DFT results

- AgCu2In5 (Cm), -1.6% biaxial strain in the (001) plane: PBEsol (remark: doubtful: the k-mesh, or the interpolation on it, may be too coarse) DOS within ~0.2 eV of E_F 0.323 states/eV per atom
- rhombohedral Cr5Ga2C3 (R-3m): PBEsol DOS within ~0.2 eV of E_F 0.982 states/eV per atom, spin polarisation in the vicinity of the Fermi level 7.00 %, maximum local spin moment 0.348 μ_B
- fct iron platinum: r²SCAN+SOC DOS within ~0.2 eV of E_F 0.625 states/eV per atom, maximum local spin moment 3.232 μ_B, max. abs. orbital moment on a single atom 0.060 μ_B [experiment: ordered moment 2.8 μB (for Fe, by neutron diffraction, on a bulk sample)]
- cubic platinum (Fm-3m): LDA DOS within ~0.2 eV of E_F 1.750 states/eV per atom, mean carrier speed at the Fermi energy 4.418 10⁵ m/s, polycrystalline shear modulus in the Voigt-Reuss-Hill approximation 73.05 GPa, aggregate Young's modulus Y (VRH) 202.8 GPa, elastic stiffness c11 373.1 GPa, elastic stiffness c12 265.5 GPa [experiment: shear modulus 64 GPa (approximate, depends on sample preparation), Young's modulus 167 GPa (polycrystal, drawn), C11 346.7 GPa (cubic, single crystal), C12 245.8 GPa (single crystal, 300 K, inelastic X-ray scattering)]
- hexagonal ZrPdSi (P6_3mc): PBEsol DOS within ~0.2 eV of E_F 0.280 states/eV per atom, polycrystalline shear modulus in the Voigt-Reuss-Hill approximation 74.89 GPa, aggregate Young's modulus Y (VRH) 194.5 GPa, energy difference ΔE with respect to the Pnma phase 144.6 meV per atom, Poisson's ratio (Hill) 0.299, longitudinal sound velocity v_l (polycrystalline) 5.900 km/s
- orthorhombic Ti4RhCu (Cmmm): PBEsol DOS within ~0.2 eV of E_F 0.551 states/eV per atom
- hexagonal iron disilicide (P6/mmm): PBEsol DOS within ~0.2 eV of E_F 0.588 states/eV per atom, mean carrier speed at the Fermi energy 4.909 10⁵ m/s, spin polarisation in the vicinity of the Fermi level -20.96 %, maximum local spin moment 2.269 μ_B, energy difference ΔE with respect to the Cmce phase 750.0 meV per atom
- monoclinic RuSe4 (C2/m), -1.5% (001) biaxial strain: r²SCAN+rVV10 DOS within ~0.2 eV of E_F 0.267 states/eV per atom, energy relative to the unstrained structure 4.901 meV per atom, average in-plane stress (tensile positive) -2.433 GPa
- tetragonal Ca2NbO4 (I4/mmm): LDA DOS within ~0.2 eV of E_F 0.380 states/eV per atom
- tetragonal La2Rh4PtBi3 (P-4m2): HISS DOS within ~0.2 eV of E_F 0.380 states/eV per atom
- hexagonal PdNi3Si2 (P-6m2): optB88-vdW DOS within ~0.2 eV of E_F 0.568 states/eV per atom
- A15 Cr3Os: PBEsol (remark: doubtful: the average over energy may be far from the value at the Fermi level itself, and can even change the other way) DOS within ~0.2 eV of E_F 1.331 states/eV per atom
- L10 NiPt (P4/mmm), +1.5% shear strain between [001] and [100]: r2SCAN DOS within ~0.2 eV of E_F 0.998 states/eV per atom, mean carrier speed at the Fermi energy 4.106 10⁵ m/s, spin polarisation in the vicinity of the Fermi level -62.10 %, maximum local spin moment 0.948 μ_B, energy relative to the unstrained structure 1.261 meV per atom, shear stress 2.054 GPa [experiment: unstrained Ni0.5Pt0.5 (alloy, Fm-3m): ordered moment 0.28 μB (for Ni, magnetic diffuse neutron scattering)]
- Ti2N2S (P-3m1): LDA DOS within ~0.2 eV of E_F 0.059 states/eV per atom
- trigonal AgCu4In3 (P3m1): PBEsol DOS within ~0.2 eV of E_F 0.328 states/eV per atom
- Nb8Cd (I4/mmm): HSE06 DOS within ~0.2 eV of E_F 0.858 states/eV per atom
- hexagonal Sc3Pd2Ga4 (P-6): HISS+SOC DOS within ~0.2 eV of E_F 0.226 states/eV per atom
- tetragonal Ta3Ti4 (I4/mmm): MVS DOS within ~0.2 eV of E_F 1.819 states/eV per atom
- tetragonal Ca2MgZnN (P4/mmm): LDA DOS within ~0.2 eV of E_F 0.559 states/eV per atom, polycrystalline shear modulus in the Voigt-Reuss-Hill approximation 44.53 GPa, aggregate Young's modulus Y (VRH) 109.8 GPa, elastic stiffness c11 133.8 GPa, elastic stiffness c12 28.40 GPa, elastic stiffness c13 40.51 GPa
- hexagonal HfCuGe (P6_3/mmc): PBEsol DOS within ~0.2 eV of E_F 0.330 states/eV per atom
- tetragonal Au4Zn5 (I4/mmm): MS1 DOS within ~0.2 eV of E_F 0.220 states/eV per atom
- tetragonal TaNb6 (I4/mmm), +0.8% (001) biaxial strain: SG4 DOS within ~0.2 eV of E_F 1.560 states/eV per atom
- tetragonal ordered PbTe0.5Se0.5 (P4/mmm): PBEsol DOS within ~0.2 eV of E_F 0.730 states/eV per atom
- Ti3VB4 (Cm): PBEsol DOS within ~0.2 eV of E_F 0.488 states/eV per atom